Simulation summary

Calculations on a GeSc2Te4(001) slab in P-1 (19.2 Å slab) with HSE03+SOC yield a theoretical direct gap Eg,dir of 0.773 eV.
Calculations on GeHfO8Sn2 in Immm with HSE yield a theoretical direct gap Eg,dir of 3.302 eV.
Calculations on calcium yttrium copper telluride (CaYCuTe3) in P21/m with HSE yield a theoretical direct gap Eg,dir of 1.151 eV.
Calculations on a (010)-oriented surface of cesium strontium tin selenide (Cs2SrSn2Se4) in C2/m (8.5 Å slab) with HSE (remark: doubtful: the cells may differ in a second way, such as a distortion that only some of them made, so their differences needn't come from the stated change) yield a theoretical direct gap Eg,dir of 1.906 eV.
With DFT-LDA, we obtain for a (11-20)-oriented surface of BaSiF6 (barium fluorosilicate) in R-3m (14.4 Å slab) a theoretical direct gap Eg,dir of 7.186 eV.
Measurements on GaAl2N3 (alloy, P63mc) find a band gap of 4.87 eV (film, optical transmittance and reflectance). With sX-LDA, we obtain for a (10-10)-oriented surface of gallium aluminum nitride (GaAl2N3) in P31m (9.4 Å slab) a theoretical direct gap Eg,dir of 3.385 eV.
With HISS+SOC, we obtain for InSbSn2Te5 in P21 a theoretical direct gap Eg,dir of 1.304 eV.
With GGA-PBEsol, we obtain for InI2 (indium(II) iodide) in Pnna a theoretical direct gap Eg,dir of 1.304 eV.
Experimentally, AlP (F-43m) has a smallest direct gap of 3.6 eV (298 K, at zone centre). Calculations on AlP in P42/mnm with rSCAN yield a theoretical direct gap Eg,dir of 2.208 eV.
As measured, bulk AgCd2GaS4 (Pmn21) has a band gap of 2.28 eV (single crystal, 297 K, optical absorption edge). Calculations on a (100)-oriented surface of silver cadmium gallium sulfide (AgCd2GaS4) in I-42m (5.7 Å slab) with HSE yield a theoretical direct gap Eg,dir of 2.546 eV.
Calculations on a sheet of ZrSnS4 in P21/m (1 layer) with DFT-LDA yield a theoretical direct gap Eg,dir of 1.463 eV.
With HSE03, we obtain for MgZn4S3Te2 in R3m a theoretical direct gap Eg,dir of 1.073 eV.
Calculations on InSnI3 in R-3 with EV93 yield a theoretical direct gap Eg,dir of 2.217 eV.
With HSE, we obtain for a (100)-oriented surface of AlNbO4 (aluminium niobate) in I41md (9.7 Å slab) a theoretical direct gap Eg,dir of 3.445 eV.
With r²SCAN, we obtain for KHSeO3 in P-1 a theoretical direct gap Eg,dir of 4.968 eV.
With r²SCAN, we obtain for zirconium tin selenide (ZrSnSe4) in P2/c a theoretical direct gap Eg,dir of 0.641 eV.